Computed values

Crystal  Space group  Case  Method  Remark  Result  lab value
Sc2GaAl  Cmcm  -  PBEsol, harmonic  -  lowest optical phonon at Γ (negative if imaginary) by PBEsol 108 cm⁻¹; highest phonon at Γ without the LO shift by PBEsol 407 cm⁻¹; lowest phonon among the waves that double the cell (negative if imaginary) by PBEsol 60 cm⁻¹; most imaginary phonon (negative, or 0 if there is none) by PBEsol 0 cm⁻¹; top of the phonon spectrum by PBEsol 407 cm⁻¹; mean phonon frequency by PBEsol 185 cm⁻¹  -
Ru7B3  P63mc  compare: mixture  DFT-PBE  -  volume in PBE 11.53 Å³ per atom; formation energy in PBE -0.133 eV per atom  volume = 11.37 Å³/atom (diffraction)
Au6IBr3  Cmcm, No. 63  -  r2SCAN+D4  -  density 9.37 g/cm³; energy above competing phases 50 meV/atom  -
V3RuP4  Cmce  -  DFT-r2SCAN  -  formation energy -0.80 eV per atom  -
yttrium hafnium nitride YHf3N4  P6_3/mmc, No. 194  -  DFT-r2SCAN  -  volume 12.2 Å³ per atom  -
lead nickelate  Pnma, No. 62  -  r2SCAN+U  -  largest atomic moment 1.65 μB; magnetisation 0.00 T; lead of parallel spins over the best other order -50 meV per magnetic atom  -
cobalt manganese oxide CoMnO3  C2/m, No. 12  -  PBE+U  -  volume 10.9 Å³ per atom  -
LiLuGe2O6  P-31c, No. 163  -  DFT-r2SCAN  -  density 6.95 g/cm³; energy above competing phases 46 meV/atom; cohesive energy 5.50 eV/atom  -
TlBO3  R-3c, No. 167  (10-14) face, against: water  band alignment (HSE06, as a correction to r2SCAN)  -  margin for making hydrogen at pH 7 by HSE06 -1.60 eV; margin for making oxygen at pH 7 by HSE06 2.70 eV; limiting margin for splitting neutral water by HSE06 -1.60 eV  -
sodium copper manganese telluride Na3CuMn2Te4  Cm, No. 8  -  a study of an altermagnet's splitting in HSE06 (with r2SCAN's k-mesh correction)  from a coarse k-mesh  mean altermagnetic splitting in HSE06 0.057 eV  -
rubidium silver sulfide RbAg3S2  C2/m, No. 12  -  DFT-PBE  -  formation energy -0.39 eV per atom  -
Bi2TeS  P3m1, No. 156  -  DFT-PBE  -  net magnetic moment 0.00 μB per atom  -
thallium copper vanadium sulfide TlCu2VS4  P2, No. 3  -  DFT-HSE06  -  calculated band gap 2.00 eV  -
Rb2PtN2  Immm  -  r2SCAN+rVV10  -  density 5.25 g/cm³; energy above competing phases 261 meV/atom; cohesive energy 3.49 eV/atom  -
lithium gold sulfide LiAuS  Cmcm, No. 63  -  HSE06+D3  -  net magnetic moment 0.00 μB per atom  -
RbOH·H2O  Cm, No. 8  -  r2SCAN+D3  -  net magnetic moment 0.00 μB per atom  -
Bi2Po2Te  R-3m, No. 166  -  r2SCAN+D4  -  calculated band gap 0.32 eV  -
YScMn4  F-43m  -  DFT-r2SCAN  -  largest atomic moment 3.76 μB; magnetisation 0.00 T; size of the spin polarisation at Fermi level 0.0 %; lead of parallel spins over the best other order -254 meV per magnetic atom  -
La4N2Te3  Pnnm  -  DFT-HSE06  -  volume 30.0 Å³ per atom  -
potassium iron vanadium sulfide K2FeVS4  P4_222, No. 93  -  a study of an altermagnet's splitting in HSE06 (with r2SCAN's k-mesh correction)  from a coarse k-mesh  mean altermagnetic splitting in HSE06 0.120 eV  -
CaIrSb  P-62m  -  DFT-r2SCAN  -  net magnetic moment 0.00 μB per atom  -
Sr-Gd-Bi compound SrGdBi  I4/mmm, No. 139  -  r2SCAN+rVV10  -  density 7.29 g/cm³; energy above competing phases 9 meV/atom; cohesive energy 3.84 eV/atom; states at Fermi level 0.52 per eV per atom  -
Li2CrO4  Pmn21  -  DFT-HSE06  -  calculated band gap 4.51 eV  -
cadmium zinc sulfide CdZnS2  I-42d, No. 122  -  HSE06 with spin-orbit coupling  -  excess of the least direct gap over the band gap by HSE06 with spin-orbit coupling 0.00 eV; narrowing of HSE06's band gap by spin-orbit coupling 0.02 eV  -